DFT results

Calculations on trigonal indium gallium antimonide InGaSb$_2$ [P3m1] with DFT (PBE) yield a heat of formation of -0.13 eV atom⁻¹.

Calculations on orthorhombic TiZrGe$_2$Si$_2$ [F222] (-1.5% biaxial strain in the (001) plane) with DFT (PBE) yield a volume per atom of 16.0 Å^3/atom.

Calculations on rhombohedral gallium aluminum phosphide GaAlP$_2$ [R3m] with r2SCAN+D3(BJ) yield a min. optical phonon freq. at Γ (imag. as negative) of 85.17 cm-1, a mean electronic dielectric constant ε$_∞$ of 10.32 and a zero-frequency electronic refractive index (directional average) of 3.212.

As measured, unstrained RbF (NaCl structure, Fm-3m) has a Young's modulus of 33.35 GPa (polycrystal, 298 K, Voigt-Reuss-Hill average of single-crystal constants, from single-crystal elastic constants). As measured, unstrained RbF (rock salt, Fm-3m) has a shear modulus of 12.84 GPa (295 K, Hill average of single-crystal constants, ultrasonic pulse). Calculations on cubic rubidium fluoride RbF [Fm$\bar{3}$m] (on the lattice of CsF) with DFT (LDA) yield a VRH shear modulus G of 10.50 GPa, a Young's modulus (Voigt–Reuss–Hill average) of 24.65 GPa, an elastic stiffness constant C$_{11}$ of 23.52 GPa, an elastic stiffness constant C$_{12}$ of 7.15 GPa and an elastic stiffness constant C$_{44}$ of 12.40 GPa.

With PBE+D4+U, we obtain for tetragonal Cd$_3$S$_2$Se [I$\bar{4}$m2] (remark: without LO-TO splitting) a highest phonon wavenumber at q = 0 (without LO–TO splitting) of 280 cm-1.

Calculations on C15 Co$_2$Nb (+3% biaxial strain in the (001) plane, other dimensions held) with DFT (PBE) (remark: doubtful) yield a strain-induced change in total energy of 32.06 meV/atom.

When unstrained BiPO4 (P21/m) is measured, the volume is 13.44 Å³/atom (diffraction). Calculations on orthorhombic BiPO$_4$ [Cmcm] (+2.25% biaxial strain in the (010) plane) with DFT (PBEsol) yield a volume per atom of 13.7 Å^3/atom.

Calculations on trigonal gallium aluminum nitride Ga$_2$AlN$_3$ [P3m1] with PET-OMAD-S (machine-learned potential) yield a volume per atom of 11.1 Å^3/atom.

Calculations on orthorhombic Mn$_2$Fe$_2$PdNi$_3$ intermetallic [Pmmm] (+1.5% uniaxial strain along [010]) with DFT (PBE) yield a magnetization M of 1.86 μB/atom.

With DFT (r2SCAN), we obtain for trigonal ZrTi$_3$Re$_8$ intermetallic [P3m1] (+2.25% shear strain between [11-20] and [1-100]) a density of states N(E) averaged over approximately E$_F$ ± 0.4 eV of 0.980 states/eV per atom, a strain-induced change in total energy of 1.696 meV/atom and a shear stress of 1.398 GPa.

With PBE+U, we obtain for Pb3NiNb2O9 [Cm] an a of 5.745 Å, a unit cell dimension b of 17.26 Å, a unit cell dimension c of 4.243 Å and a cell angle beta (conventional cell) of 90.50 deg.

Calculations on InGa4AlP6 [R3] (-1% biaxial strain in the (0001) plane) with r2SCAN+D3(BJ) yield a static dielectric constant of 10.9.

Calculations on trigonal FeCoPd intermetallic [P3m1] with DFT (LDA) yield a magnetization M of 1.59 μB/atom.

Calculations on cubic aluminum sulfide Al$_3$S$_4$ [Fd$\bar{3}$m] with vdW-DF-C09 yield a heat of formation of -1.18 eV atom⁻¹.

In experiments on unstrained BAs (F-43m), the volume is 13.63 Å³/atom (diffraction). Calculations on hexagonal BAs [P6$_3$/mmc] (-1.5% biaxial strain in the (0001) plane) with r2SCAN+rVV10 yield a volume per atom of 17.9 Å^3/atom.

With RPBE, we obtain for WHf3O8 [Cmmm] a heat of formation of -2.83 eV atom⁻¹.